Simulation summary

Within DFT (LDA), CaSnF₆ (space group P312) (remark: without LO-TO splitting) is found to have an ω_max(Γ) of 597 cm⁻¹. Within DFT (r2SCAN), CuFe₂IO₆ (space group R3) is found to have a mean atomic volume of 11.4 Å³ per atom. Pb₄STe₃ (space group C2/m) (+1.5% uniaxial strain along [010], other dimensions held) was studied in DFT-PBEsol (remark: doubtful), where its relative permittivity εr (electronic contribution, averaged over directions) equals 26.52 and its directionally averaged long-wavelength refractive index equals 5.150. When unstrained La2CuO4 (Cmce) is measured, the volume is 13.63 Å³/atom (diffraction). Within hybrid DFT (HSE06), T′-La₂CuO₄ (space group I4/mmm) (-2.25% biaxial strain in the (100) plane) is found to have a mean atomic volume of 13.9 Å³ per atom.